PBEsol predicts that IrRu3 [Imm2] has a formation energy of 0.0 eV per atom.
In the lab, PbS (Fm-3m) shows a volume of 25.86 Å³/atom (120 K, diffraction). PBEsol predicts that galena (lead sulfide) [Fm-3m] has a volume of 26 Å³ per atom.
PBE gives YGa2AlN4 [Cmm2] a hole mass (harmonic mean over directions) of 1.443 m_e.
revPBE gives a neutral native Pd interstitial (Pd(i)) in La2Pd2Cd [P4/mbm] (30 atoms per supercell) a density of states within about 0.4 eV of the Fermi level of 0.601 states/eV per atom.
r2SCAN predicts that Rb2KAsCl5F [I4mm] has a density of 2.723 g/cm³, a mean distance to the nearest neighbour of 2.597 Å, a lattice constant a of 7.677 Å, a lattice constant c of 9.960 Å, a mean distance from F to its nearest neighbour of 1.911 Å and a mean distance from Cl to its nearest neighbour of 2.518 Å.
PBE gives the (100) Ga3AsSb2 surface [Imm2] (thickness t = 6.4 Å) a calculated band gap of 0.2 eV.
PBEsol predicts that the (010) VTiO4 surface [Cmmm] (thickness t = 13.0 Å) has a work function of 5.3 eV.
PET-OMat-S (machine-learned potential) gives Ta4Cu3PtAl8 [Immm] (remark: doubtful: the cell and its end members may not have kept one structure) an energy of mixing from TaCuAl2 and TaPtAl2 in the I4/mmm structure of 8.219 meV/atom.
r2SCAN gives a neutral native Mg interstitial (Mg(i)) in MgAg6Zn [P4/mmm] (32 atoms per supercell) a density of states within about 0.4 eV of the Fermi level of 0.261 states/eV per atom.
PBE+D3 gives a neutral O vacancy (V(O)) in Ba2OI2 [Ibam] (30 atoms per supercell) a net spin moment of the cell of 0.000 μB and a largest spin moment on one atom of 0.000 μB.
HSE06@PBE gives Si2Se3S [P1] a calculated band gap of 2.6 eV.
PBEsol predicts that NaLiH4N2 [Fdd2] has a lattice constant a of 7.353 Å, a lattice constant b of 8.436 Å, a lattice constant c of 9.331 Å, a density of 1.423 g/cm³, a mean distance to the nearest neighbour of 1.336 Å and a shortest distance between two atoms of 1.032 Å.
PBE gives MgLaTl [P-62m] a formation energy of -0.4 eV per atom.
BLYP gives a neutral Sn vacancy in Mg6HgSn [P4/mmm] (32-atom cell, from the pure elements) (remark: doubtful: it includes the strain energy of another functional's geometry) a formation energy of 1.0 eV.
r2SCAN predicts that a (10-10)-oriented surface of tin carbide (SnC) [P63mc] (film thickness: 12.3 Å, termination: H) has a calculated band gap of 1.8 eV.
r2SCAN gives Si substituting for Al in Al [I4/mmm] (1 in 36) a substitution energy of 0.6 eV.
LDA predicts that the (010) surface of Bi3SbS2Te4 [Cm] (4.2 Å film) has a mean distance to the nearest neighbour of 2.650 Å, a distance between the film's outermost nuclei of 4.056 Å and a shortest distance between two atoms of 2.452 Å.
PBE0 gives GaLu3O6 [R3] a calculated band gap of 6.7 eV.
MACE-MPA-0+D3(BJ) (machine-learned potential) predicts that a 2D slab of WMoSe4 [Pmma] (2 layers thick) has a cleavage energy of 0.5 J/m².
PBE+D3(BJ) gives InGaSeTe [P3m1] a lowest optical phonon at the zone centre (negative if imaginary) of 19.16 cm⁻¹.
MACE-MPA-0 (machine-learned potential) gives ScInGe2O7 [C2] a shear modulus (Hill average) of 50.06 GPa, a Young's modulus (Hill average) of 133.6 GPa and a highest zone-centre vibration of the computed cell of 901.3 cm⁻¹.
rVV10 gives WMo3SeTe7 [P3m1] a lattice constant a of 3.567 Å and a lattice constant c of 28.19 Å.
In the lab, BaS2 (C2/c) shows a band gap of 2.72 eV (nanostructure, diffuse reflectance). RPBE predicts that a (001)-oriented surface of barium disulfide (BaS2) [Cmcm] (thickness t = 6.0 Å) has a calculated band gap of 1.3 eV.
PBEsol gives K4CdAsP [R3m] (remark: doubtful) a static dielectric constant of 9.
PBEsol gives N on the O site (N(O)) (site 10 of 10) in Ta3VO10 [Pm] (with 5% nitrogen) a lattice constant a of 3.891 Å, a lattice constant b of 3.784 Å, a lattice constant c of 12.72 Å, a mean distance from the doped site to its 2 nearest neighbours of 1.984 Å and a change in volume per atom of 0.374 %.
MACE-MPA-0 (machine-learned potential) gives Sr2TiSnO6 [P4mm] a formation energy of -2.8 eV per atom.
rev-vdW-DF2 gives a neutral Ga vacancy (V(Ga)) (site 3 of 4) in Ga4Al2N5P [P3m1] (36 atoms per supercell) a density of states within about 0.4 eV of the Fermi level of 0.067 states/eV per atom.
PBE gives a neutral Si-on-W antisite (Si(W)) (next to 10 Si) in W2MoGe2Si4 [Cm] (27-atom supercell, elemental reference states) (remark: doubtful: it includes the strain energy of another functional's geometry) a formation energy of 4.8 eV.
HSE06 gives a neutral Cd vacancy (V(Cd)) (site 4 of 4) in Cd4MnS5 [Cm] (30 atoms per supercell) (remark: doubtful: the moment doesn't fit the electron count, so bands are partly filled on this k-mesh) a calculated widest gap near the Fermi level of 1.731 eV, a calculated gap between filled and empty levels of 0.000 eV, a net spin moment of the cell of 14 μB and a largest spin moment on one atom of 4.391 μB.
MEAM (force field) predicts that MnFe2Co2 [C2/m] (remark: doubtful: it relaxed to a cell whose proportions differ from the given one's by over 8%) has a lowest optical phonon at the zone centre (negative if imaginary) of 178.9 cm⁻¹.
optB88-vdW predicts that the (111) surface of La3Mg [Pm-3m] (5.8 Å film) (remark: doubtful: it includes the strain energy of another functional's geometry) has a surface energy of 1.0 J/m².
PBE0 predicts that a neutral native N interstitial (N(i)) in ScGaAlN3 [P3m1] (36 atoms per supercell) has a calculated gap between filled and empty levels of 2.763 eV, a net spin moment of the cell of 1 μB and a largest spin moment on one atom of 0.435 μB.